compound, symmetry, case, method, remark, result, experiment
dhcp aluminum, -, -, DFT-PBEsol, -, volume 16.3 Å³/atom, Al (Fm-3m): volume = 16.60 Å³/atom (diffraction)
MgGeO3, Cm, -, DFT-PBEsol, -, mean distance from Ge to its 4 nearest neighbours 1.847 Å, -
NbCr2RuCN, Pm, 2 + 2 superlattice, PET-OMat-S (machine-learned potential), "doubtful: the cells may differ in a second way, such as a distortion that only some of them made, so their differences needn't come from the stated change", energy of formation -0.06 eV/atom, -
HfZrS2Te2, Pm, -, DFT (LDA), doubtful: it includes the strain energy of another functional's geometry, energy of formation -1.26 eV/atom, -
orthorhombic RbO, "Immm, #71", -, HSE06@PBE, -, theoretical band gap 3.58 eV, -
Pt, Fm-3m, -, DFT-PBEsol, -, lattice constant a 3.917 Å; density 21.57 g/cm³; mean distance to the nearest neighbour 2.769 Å; mean distance from Pt to its 12 nearest neighbours 2.769 Å, "a = 3.93 Å, density = 21.45 g/cm³ (pure)"
trigonal ordered Hf0.5Zr0.5WN2, "P-3m1, #164", "(2,2) superlattice", DFT-PBE, -, energy of formation -0.77 eV/atom, -
tetragonal CoNiSi2Ge2, "P4/mmm, #123", "(2,2) superlattice", AM05, -, density of states within about 0.4 eV of the Fermi level 0.311 states/eV per atom, -
WSeTe, -, "sheet, two layers, parallel, Te over Se", PW91, doubtful, ionization energy 5.24 eV, -
tetragonal TiGaAl2Sb2As2, "P-4m2, #115", "(2,2) superlattice", PET-OMat-S (machine-learned potential), -, bulk modulus 54 GPa, -
trigonal ordered Al0.5Ga0.5As, "P3m1, #156", "(1,1) superlattice", GLLB-SC, -, hole mass (harmonic mean over directions) 0.214 m_e, -
InGaS2, -, "sheet, two layers, parallel, S over a deeper S", r2SCAN+D3(BJ), doubtful, ionization energy 5.89 eV, -
SiSSe, -, two-dimensional crystal, PBE+D3(BJ), doubtful, ionization energy 5.85 eV, -
In2S3, -, "sheet, two layers, parallel, S over a deeper S", HSEsol, -, electron affinity 5.82 eV, -
monoclinic ordered Ta0.5Nb0.5As0.25P0.75, "Cm, #8", "(1,1) superlattice", SCAN, -, density of states within about 0.4 eV of the Fermi level 0.208 states/eV per atom, -
orthorhombic ordered Cd0.25Hg0.25Zn0.5Se0.5Te0.5, "Pmm2, #25", "(1,1) superlattice", rev-vdW-DF2, -, volume 29.6 Å³/atom, -